PbSe2 (Pnnm), neutral Pb interstitial, 24-atom cell by TM => calculated widest band gap in the vicinity of the Fermi level 0.709 eV, calculated gap between the highest occupied and lowest unoccupied levels 0.709 eV
Mg<sub>5</sub>Zn<sub>3</sub>O<sub>8</sub> (P2/m, monoclinic), Li<sub>Mg</sub> (site 2 of 3), sublattice concentration 1/10 by HISS => calculated widest band gap in the vicinity of the Fermi level 5.376 eV, net μ<sub>spin</sub> per cell 1 μB, largest local magnetic moment (spin contribution) 0.167 μB
Li<sub>4</sub>CuCl<sub>5</sub> (R3m, rhombohedral), Br<sub>Cl</sub> (site 5 of 5), 6.67% Br doping by DSH (remark: doubtful: differences from other cells or methods may come from unequal k-meshes, smearings or other settings) => calculated widest band gap in the vicinity of the Fermi level 6.549 eV, calculated gap between the highest occupied and lowest unoccupied levels 6.549 eV
AuGaS<sub>2</sub> (R-3m, rhombohedral), Br<sub>S</sub>, 12.5% Br doping by r2SCAN+rVV10 => calculated widest band gap in the vicinity of the Fermi level 0.407 eV, calculated gap between the highest occupied and lowest unoccupied levels 0.000 eV
YScIn<sub>2</sub>N<sub>4</sub> (P4mm, tetragonal) by GGA-PBEsol => calculated widest band gap in the vicinity of the Fermi level 0.539 eV, calculated gap between the highest occupied and lowest unoccupied levels 0.539 eV
InCdGaF6 (P312), neutral F interstitial, 27-atom cell by DD-RSH-CAM (remark: doubtful) => calculated widest band gap in the vicinity of the Fermi level 3.874 eV
delafossite copper gallium oxide (R-3m, rhombohedral), Ru<sub>Ga</sub>, 25% Ru doping by GW (G₀W₀@r2SCAN) => calculated widest band gap in the vicinity of the Fermi level 0.951 eV, calculated gap between the highest occupied and lowest unoccupied levels 0.951 eV [expt.: undoped CuGaO2 (R-3m): band gap = 2.55 eV (powder, optical absorption)]
Cs<sub>2</sub>TeO<sub>2</sub>F<sub>4</sub> (C2/m, monoclinic), neutral Va<sub>O</sub>, 36-atom host supercell by HSE => calculated widest band gap in the vicinity of the Fermi level 4.958 eV, calculated gap between the highest occupied and lowest unoccupied levels 4.958 eV